Computed values

MS-PBEl run on Pd₂Te₃ (No. 148) finished: formation energy = -0.4 eV atom⁻¹
r²SCAN run on N₇Ru₃Ti₂Zr₂ (No. 160) finished: near-Fermi-level density of states (DOS, window half-width ≈ 0.4 eV) = 0.285 states/eV per atom
r²SCAN run on Cs4Au2PBi (Amm2), on the lattice of Cs4Ag2PBi finished: strong-absorption onset (α = 10 μm⁻¹) = 1.816 eV, reflectance at 589 nm = 31.50 %, refractive index at 589 nm = 3.416, extinction coefficient κ (λ = 589 nm) = 0.668, refractive index at 193 nm = 1.184, extinction coefficient κ (λ = 193 nm) = 1.057
r²SCAN run on MoTa₅W₄ (No. 123), -1.5% axial strain in the [110] direction finished: atomic volume = 17 Å³ per atom
vdW-DF-C09 run on LaCdAg3Si2 (Amm2) (remark: doubtful: it includes the strain energy of another functional's geometry) finished: formation energy = -0.3 eV atom⁻¹
r²SCAN run on N₄Ti₃V₂ (No. 12) finished: atomic volume = 10 Å³ per atom
TASK run on Pb3CdSe4 (Amm2), at 3 GPa finished: strong-absorption onset (α = 10 μm⁻¹) = 2.280 eV, reflectance at 589 nm = 38.54 %, refractive index at 589 nm = 4.266, refractive index at 193 nm = 1.245, extinction coefficient κ (λ = 193 nm) = 2.050
PBEsol+SOC run on Cm3CdO4 (R-3m) finished: magnetization M = 0.0 Bohr magnetons per atom
r²SCAN+D3(BJ)-ATM run on C₂HgN₂Se₂ (No. 14) finished: electron effective mass = 1.08 mₑ
r²SCAN run on CoAuIn (Imma) finished: crystallographic density Dx = 10.88 g/cm3, average nearest-neighbour interatomic distance = 2.659 Å, cell parameter a = 5.461 Å, unit-cell parameter b = 6.774 Å, c-axis lattice parameter = 6.117 Å, average Co-site bond length (10 nearest neighbors) = 2.673 Å
PET-OMAD-S (machine-learned potential) run on Ag₂HgS₃SiTe (No. 8), (010) biaxial strain, ε = -2% finished: atomic volume = 23 Å³ per atom
GFN1-xTB (tight binding) run on zinc blende SiSn, (111) biaxial strain, ε = -0.75% finished: strain energy per atom = 1.026 meV/atom, average in-plane stress (tensile positive) = -0.791 GPa
optB88-vdW run on AlAuSe₄Si (No. 82) finished: atomic volume = 25 Å³ per atom
GGA-PBEsol run on BePb₃S₂Se₂ (No. 160) finished: crystallographic density Dx = 7.459 g/cm3, average nearest-neighbour interatomic distance = 2.730 Å, cell parameter a = 3.963 Å, c-axis lattice parameter = 41.87 Å, average Be-site bond length (6 nearest neighbors) = 2.621 Å
GGA-PBEsol run on tetragonal strontium nickel tungstate, +1% axial strain in the [001] direction finished: maximum atom-resolved spin moment = 1.565 Bohr magnetons, strain energy per atom = 0.602 meV/atom, uniaxial stress (tension positive) = 1.745 GPa; vs measured: Sr2NiWO6 (I4/m): ordered moment = 1.9 μB (for Ni, give or take 0.2, at 1.5 K, by neutron diffraction, on a powder)
rVV10 run on C9H6FNO3Se (P-1) finished: electron effective mass = 6.42 mₑ
OFR2 run on TaPb2 (Fddd), +3% uniaxial strain along [010], other dimensions held finished: near-Fermi-level density of states (DOS, window half-width ≈ 0.4 eV) = 0.574 states/eV per atom
r²SCAN run on Ta4Nb5 (I4/mmm) finished: near-Fermi-level density of states (DOS, window half-width ≈ 0.2 eV) = 1.336 states/eV per atom
GGA-PBEsol run on Ge₂NbTi₂ (No. 127) finished: near-Fermi-level density of states (DOS, window half-width ≈ 0.2 eV) = 0.494 states/eV per atom, isotropic shear modulus μ (Hill approximation) = 96.19 GPa, aggregate Young's modulus Y (VRH) = 240.3 GPa, stiffness matrix element C11 = 298.7 GPa, stiffness matrix element C12 = 118.7 GPa, stiffness matrix element C13 = 98.91 GPa
GGA-PBEsol run on PtRu₉ (No. 187) finished: crystallographic density Dx = 13.61 g/cm3, average nearest-neighbour interatomic distance = 2.617 Å, cell parameter a = 2.698 Å, c-axis lattice parameter = 21.39 Å, average Pt-site bond length (12 nearest neighbors) = 2.726 Å
r²SCAN run on Zn4PbGeO8 (C2/m) finished: electron effective mass = 0.23 mₑ
HSE06+D3(BJ) run on Ga₂Mg₂S₂Se₃ (No. 164) finished: formation energy = -1.2 eV atom⁻¹
GGA-PBEsol run on AgAsAu₂Te₄ (No. 121) finished: atomic volume = 30 Å³ per atom
SCAN+rVV10 run on In₄PdPt₃ (No. 229), +0.75% axial strain in the [110] direction finished: calculated band gap = 0.0 eV